First-principles data

r2SCAN meta-GGA predicts that ScAgCuSn (space group F4̄3m, cubic) has a density ρ of 7.790 g cm⁻³, a mean nearest-neighbour distance of 2.852 Å, a lattice parameter a of 6.586 Å and a mean Sn-site bond distance (CN = 8) of 2.852 Å.
DFT (PBEsol) predicts that NbAgRu (space group P63/mmc) (remark: without LO-TO splitting) has a highest-frequency Γ mode without LO–TO splitting of 239 cm⁻¹.
r2SCAN+D3(BJ) gives CuCl₃ (space group C2/m, monoclinic) ([001] axis strained uniaxially by -1.2%) a highest Gamma-point phonon wavenumber of the calculated cell of 296.2 cm⁻¹, a max. atomic spin moment ms of 0.782 Bohr magnetons, an E_strained − E_unstrained of 0.219 meV atom⁻¹ and a longitudinal stress in uniaxial tension (+) or compression (−) of -0.280 GPa.
Measurements on unstrained BeSe (adamantine, F-43m) find a band gap of 4.3 eV (300 K). r2SCAN+D3(BJ) gives BeSe (space group P4/nmm) (+1% uniaxial strain along [100], other dimensions held) a calculated energy band gap of 3.14 eV.
When VFe (Pm-3m) is measured, the volume is 12.32 Å³/atom (diffraction). DFT (PBEsol) gives VFe (space group Pm3̄m, cubic) an atomic volume of 11.4 Å³/atom.
PBEsol+D3(BJ) gives Ag2Li2SrP2 (space group R-3m) a calculated Eg^dir of 0.421 eV.
PET-OMAD-S (machine-learned potential) predicts that CaIn2Ge2 (space group P-3m1) has a C44 of 26.18 GPa, a polycrystalline Poisson's ratio ν (Hill average) of 0.262, a longitudinal wave velocity of the polycrystalline aggregate of 3.908 km/s, a transverse acoustic velocity vT in polycrystalline form of 2.218 km/s and a Debye temperature from elastic constants of 252.9 K.
AFQMC predicts that MgZnSeTe (space group R3m, rhombohedral) has an atomisation energy per atom of 3.010 eV/atom.
HSE06 hybrid DFT predicts that LiSrSb (space group P6₃/mmc, hexagonal) has a formation energy per atom of -1.08 eV/atom.
SCAN+rVV10 gives Be₂TeO (space group P4̄m2, tetragonal) a mean density of states in a window of roughly ±0.4 eV centred on EF of 0.123 states/eV per atom.
DFT (PBEsol) predicts that Ba₂CoZnO₂Se₂ (space group P3m1, trigonal) (lattice parameters set to Sr₂CoZnO₂Se₂ values) has a mean density of states in a window of roughly ±0.2 eV centred on EF of 0.279 states/eV per atom, a spin polarisation in the vicinity of the Fermi level of -71.01 % and a max. atomic spin moment ms of 2.032 Bohr magnetons.
SevenNet-0 (machine-learned potential) gives ZrPtAl (space group P6̄2m, hexagonal) an atomic volume of 18.1 Å³/atom.